(001) Al₂GaTi₃ surface [#10], 20.8 Å thick / DFT (LDA) / WF 4.6 eV
AgCuAs2S2 [Pmn21], (100) surface, 3.8 Å film / RPBE (remark: doubtful: it includes the strain energy of another functional's geometry) / specific surface energy 0.2 J m-2
MgZnO2 [I41/amd] / PBE0@PBE / calculated band gap 4.2 eV; vs expt.: Mg0.5Zn0.5O (alloy): band gap 4.5 eV (film, metastable solid solution)
Bi₂S₃Sb₂Te₃ [#8], two-dimensional structure, layer count 2 / PBE+D3(BJ) / average nearest-neighbor distance 2.820 Å / geometric thickness (center to center of the outermost atoms) 16.98 Å / average spacing between neighboring layers 9.705 Å
CdS, (110) film, about 15 Å thick, with Se for the outermost S / HSE06@PBE / calculated direct band gap 2.007 eV
HfO₁₂Sr₄TiZr₂ [#83] / MACE-MPA-0 (machine-learned potential) / volume per atom 14 Å³ per atom
(110) B2 RuSi surface, 6.2 Å thick / RPBE / WF 4.7 eV
MgS, (001)-cut slab, thickness ~10 Å, Sr replacing the outermost Mg atoms / DFT (PBE) / calculated band gap 2.0 eV
Ge₂N₄Si [#11], neutral missing Ge atom (VGe) (site 2 of 2), supercell of 28 atoms / hybrid DFT (HSE06) / calculated maximum bandgap in the neighbourhood of the Fermi energy 1.661 eV / calculated energy gap between occupied and unoccupied states 0.957 eV / net spin magnetization integrated over the cell 4 μB / maximum spin magnetic moment on a single atom 0.615 μB
SSeZn₂ [#160], neutral missing Se atom (VSe), 28-atom supercell, referenced to the pure elements / SevenNet-0 (machine-learned potential) / energy of formation 3.5 eV
Ge5Si [Cm], neutral Si-on-Ge antisite (site 3 of 5), under +1.5% of biaxial strain in the (11-20) plane ({110} on the underlying cubic axes), 24-atom cell, Ge-rich / DFT (PBE) / energy of formation -0.1 eV
Cd₄MgSe₆Zn [#8], neutral missing Cd atom (VCd) (site 4 of 4), supercell of 36 atoms / DFT (r2SCAN) / mean outward relaxation of the nearest neighbours around the defect -0.181 Å / largest displacement of a host atom 0.268 Å
S₄Se₂W₃ [#8], two-dimensional structure, 1 ML / HSE06@PBE / calculated band gap 2.4 eV
GeSi₇W₄ [#38], neutral missing Si atom (VSi) (site 4 of 5), supercell of 24 atoms / DFT (r2SCAN) / average DOS within approximately ±0.4 eV of the Fermi level 0.320 states/eV per atom
(001) O₄TiW surface [#14], 9.8 Å thick / DFT (PBE) / ionization potential (IP) 4.8 eV
GeMoSi [#43] / PET-MAD-S 1.6 (machine-learned potential) / bulk modulus B 171 GPa
tetragonal zircon BiVO4 [I41/amd], (110) surface, 10.3 Å film / PW91 / conduction band minimum below the vacuum level 5.2 eV
Br₃ClCs₄ [#229] / DFT (PBEsol) / static relative permittivity 9
(110) Ag surface [#225], 7.1 Å thick / revPBE (remark: doubtful) / average DOS within approximately ±0.2 eV of the Fermi level 0.251 states/eV per atom
rutile O₂Ti, Ga dopant on a Ti site (GaTi), 1/8 substitution / PET-OMat-S (machine-learned potential) / ΔE_sub 5.4 eV
CdCl₂ [#166], neutral native Cl interstitial (Clᵢ), supercell of 48 atoms / hybrid DFT (HSE06) (remark: doubtful) / calculated maximum bandgap in the neighbourhood of the Fermi energy 2.010 eV; vs expt.: undoped CdCl2 (R-3m): band gap 6.4 eV (single crystal, near-normal-incidence reflectance)
HfTaC2 [P4/mmm] / DFT (PBEsol) / formation energy -0.9 eV/atom
rock-salt ZnO [Fm-3m], Cu substituting for Zn, 1 in 16 / WC / calculated maximum bandgap in the neighbourhood of the Fermi energy 0.295 eV / calculated energy gap between occupied and unoccupied states 0.295 eV; vs expt.: undoped ZnO (wurtzite, P63mc): band gap 3.37 eV (bulk)
Al3InB2N6 [P1] / PBE+D3(BJ) (remark: doubtful: it includes the strain energy of another functional's geometry) / formation energy -1.0 eV/atom